With r²SCAN, we obtain for Pd2NiSi4 (R-3m) a density of states within about 0.2 eV of the Fermi level of 0.323 states/eV per atom.

Calculations on η-AuSn4 (Ccce) (uniaxial [100] strain of +1.2%) with revTPSS yield a density of states within about 0.2 eV of the Fermi level of 0.460 states/eV per atom.

Calculations on CuTi4Al5 (P4/mmm) with r2SCAN+D3(BJ)-ATM yield a density of states within about 0.2 eV of the Fermi level of 0.648 states/eV per atom.

Calculations on rocksalt lanthanum monosulfide (fixed ThS cell) with r²SCAN yield a density of states within about 0.2 eV of the Fermi level of 0.503 states/eV per atom, a shear modulus (Hill average) of 48.34 GPa, a Young's modulus (Hill average) of 128.0 GPa, an elastic constant C11 of 292.0 GPa, an elastic constant C12 of 35.65 GPa and an elastic constant C44 of 21.64 GPa.

Calculations on Zr6In2N (P4/mmm) (uniaxial [110] strain of +1%) with BEEF-vdW yield a density of states within about 0.2 eV of the Fermi level of 1.025 states/eV per atom.

With PBEsol+SOC, we obtain for CrRh4 (I4/m) (remark: doubtful: the run may have ended in a false, metastable or unconverged electronic or spin state) a density of states within about 0.2 eV of the Fermi level of 1.396 states/eV per atom and a largest spin moment on one atom of 0.001 μB.

With AM05, we obtain for NbCu7 (Fm-3m) (fixed NbCo7 cell) a density of states within about 0.2 eV of the Fermi level of 0.937 states/eV per atom.

With GGA-PBEsol, we obtain for Cr3Fe5 (Cmmm) ((001) plane strained biaxially by +2%) (remark: doubtful) a density of states within about 0.2 eV of the Fermi level of 1.125 states/eV per atom, a spin polarisation near the Fermi level of -20.00 %, a largest spin moment on one atom of 1.116 μB, an energy relative to the unstrained cell of 7.149 meV/atom and a mean in-plane stress, positive in tension of 5.231 GPa.

Calculations on Eu2InBi5 (I4/mmm) with GGA-PBEsol (remark: not the ground state) yield a density of states within about 0.2 eV of the Fermi level of 0.787 states/eV per atom, a spin polarisation near the Fermi level of 35.68 %, a shear modulus (Hill average) of 15.69 GPa, a Young's modulus (Hill average) of 42.65 GPa, an elastic constant C11 of 79.56 GPa and an elastic constant C12 of 30.37 GPa.

Calculations on Sc5RhPt4 (P4/mmm) with HSE yield a density of states within about 0.2 eV of the Fermi level of 0.380 states/eV per atom.

With r2SCAN+SOC, we obtain for Hf2AlC MAX phase (P63/mmc) a density of states within about 0.2 eV of the Fermi level of 0.272 states/eV per atom.

Calculations on MgIrSn2 (Cmcm) (uniaxial [001] strain of +3%) with r2SCAN+rVV10 yield a density of states within about 0.2 eV of the Fermi level of 0.261 states/eV per atom.

With HSE, we obtain for GeNb2C2Sn (I-4m2) a density of states within about 0.2 eV of the Fermi level of 0.692 states/eV per atom.

Calculations on Pt2Au3 (R-3m) (at a pressure of 4 GPa) with WC yield a density of states within about 0.2 eV of the Fermi level of 0.456 states/eV per atom.

Calculations on Ni8Zn (I4/mmm) with SCAN+rVV10 yield a density of states within about 0.2 eV of the Fermi level of 1.054 states/eV per atom, a spin polarisation near the Fermi level of -68.02 % and a largest spin moment on one atom of 0.638 μB.

Calculations on L12 FePt3 (Pm-3m) (uniaxial [111] strain of +1.6%) with WC (remark: not the ground state) yield a density of states within about 0.2 eV of the Fermi level of 1.154 states/eV per atom, a mean Fermi velocity of 3.026 10⁵ m/s, a spin polarisation near the Fermi level of -40.10 % and a largest spin moment on one atom of 3.188 μB. Experiment gives unstrained FePt3 (Pm-3m) an ordered moment of 3.3 μB (for Fe, neutron diffraction).